Crystal, Symmetry, System, Theory, Remark, Volume [Å³/atom], experimental value
SnGaZn, Fmmm, -, HSE06, doubtful: it relaxed to a cell whose proportions differ from the given one's by over 8%, 21.0, -
MgLi2SiSe4, I-42m, -, HSE06, -, 23.4, -
WC-type MoN, -, -, PBEsol, -, 9.9, MoN (P63mc): volume = 10.01 Å³/atom (diffraction)
SrCaO4, C2, +3% biaxial strain in the (001) plane, LDA, -, 13.5, -
PbPt4Ti4Si3, I-42m, -, r2SCAN, -, 17.8, -
BiAuOTe, P4/nmm, -, PBEsol, -, 20.5, -
Ag2ZnLu3Li3, P-6, -, PBEsol, -, 20.0, -
Li3As, Fm-3m, -, PBEsol0, -, 13.8, Li3As (P63/mmc): volume = 16.27 Å³/atom (diffraction)
NaLuO2, P63/mmc, -, PET-OMAD-S (machine-learned potential), -, 12.9, -
Ga2In2Se3Te, Cm, -1% (100) biaxial strain, SevenNet-0+D3(BJ) (machine-learned potential), -, 28.1, -
Li9NTe3, Pm-3m, -, r2SCAN, -, 17.2, -
Zn3Hg2S3Se2, R3m, -, PET-OMat-S (machine-learned potential), -, 24.1, -